Within GGA-PBE, a (10-10)-oriented slab of tantalum mononitride (about 8 Å thick) is found to have an electron work function of 4.30 eV. The (010) face of GeSiTi2 (C2/m) (5.4 Å film) was studied in DFT-LDA, where its electron work function equals 4.32 eV. Within DFT-LDA, the (111) surface of Nb (Im-3m) (6.6 Å film) is found to have an electron work function of 3.88 eV. In the lab, it shows a work function of 4.36 eV (bcc, single crystal, (111) face). The (100) surface of TiSi (Cmmm) (9.1 Å film) was studied in vdW-DF-cx, where its electron work function equals 3.64 eV. Within GGA-PBEsol, the (001) face of B20 manganese monosilicide (4.5 Å film) is found to have an electron work function of 4.49 eV. Within GGA-PBE, the (100) face of cobalt aluminide (Pmmn) (6.7 Å film) is found to have an electron work function of 4.43 eV. The (10-10) face of dhcp aluminum (P6_3/mmc) (9.9 Å film) was studied in GGA-PBEsol, where its electron work function equals 3.94 eV. As measured, Al (Fm-3m) has a work function of 4.1 eV (typical value). Within r²SCAN, the (010) surface of TiNbSi4 (Amm2) (3.5 Å film) is found to have an electron work function of 4.71 eV. Within GGA-PBE, the (100) surface of WMoSi4 (C2/m) (7.8 Å film) is found to have an electron work function of 4.50 eV. Within PW91, a (001) film of Cu (about 11 Å thick) is found to have an electron work function of 4.55 eV. A two-dimensional structure of 1T-tantalum(IV) sulfide (P-3m1) (4 layers) was studied in optB88-vdW, where its electron work function equals 5.26 eV. When TaS2 (P-3m1) is measured, the work function is 5.2 eV. Within r2SCAN+D3(BJ), the (110) face of β′-AgCd (4.7 Å film) is found to have an electron work function of 4.09 eV. Within GGA-PBEsol, the (11-20) surface of Ni2AsSb (P-6m2) (7.5 Å film) is found to have an electron work function of 4.80 eV. The (11-20) face of MoN2Zr (P-6m2) (6.0 Å film) was studied in GGA-PBEsol, where its electron work function equals 3.69 eV. Within r²SCAN, a sheet of NbS2 is found to have an electron work function of 6.19 eV. Within GGA-PBEsol, the (001) face of IrNa4O4 (I4/m) (4.7 Å film) is found to have an electron work function of 3.11 eV. Within GGA-PBEsol, the (001) face of AuCuSn (I4/mmm) (6.5 Å film) is found to have an electron work function of 4.45 eV. The (10-10) face of hcp hafnium (P6_3/mmc) (13.7 Å film) was studied in GGA-PBE, where its electron work function equals 3.91 eV. Measurements on Hf (P63/mmc) find a work function of 3.9 eV (commercially pure, 0.2-3% Zr). Within DFT-LDA, the (001) surface of rock-salt ZrN (Fm-3m) (6.9 Å film) is found to have an electron work function of 2.66 eV. Experiment gives ZrN (Fm-3m) a work function of 3.9 eV. Within rev-vdW-DF2, a two-dimensional structure of FeH2O2 (P-3m1) (2 layers) is found to have an electron work function of 2.07 eV. Within rev-vdW-DF2, a two-dimensional structure of carbon (Fmmm) (2 layers) is found to have an electron work function of 4.46 eV. When C (graphene, P63/mmc) is measured, the work function is 4.5 eV (monolayer, UPS). A (110)-oriented slab of iron rhodium (about 8 Å thick) was studied in GGA-PBEsol, where its electron work function equals 4.94 eV. Within r²SCAN, the (100) face of Ba4Sr (I4/m) (16.2 Å film) is found to have an electron work function of 2.31 eV. The (100) face of Al2CoNi (I4/mmm) (4.1 Å film) was studied in GGA-PBE, where its electron work function equals 4.74 eV. Within DFT-LDA, the (100) face of MoNbW (Fmm2) (4.8 Å film) is found to have an electron work function of 3.55 eV. Within GGA-PBEsol, the (010) face of Hf2N5Zr3 (Immm) (4.5 Å film) is found to have an electron work function of 2.79 eV. Within GGA-PBEsol, the (001) face of cubic tantalum monocarbide (4.4 Å film) is found to have an electron work function of 3.35 eV. In experiments on the (001) surface of TaC (Fm-3m), the work function is 4.3 eV ((001) face, experiment quoted from Aizawa). The (110) surface of MoOS (F-43m) (9.8 Å film) was studied in GGA-PBE, where its electron work function equals 4.51 eV. Within PBEsol+D3(BJ), the (311) face of antifluorite magnesium germanide (9.6 Å film) is found to have an electron work function of 4.07 eV. Within DFT-LDA, the (101) face of Mg2Ni (I4/mcm) (5.9 Å film) is found to have an electron work function of 3.95 eV. The (001) face of bcc molybdenum (9.5 Å film) was studied in GGA-PBE, where its electron work function equals 3.83 eV. Experimentally, it has a work function of 4.4 eV (single crystal, (001) face). The (110) face of AuIn4 (Ccce) (5.6 Å film) was studied in GGA-PBEsol, where its electron work function equals 4.14 eV.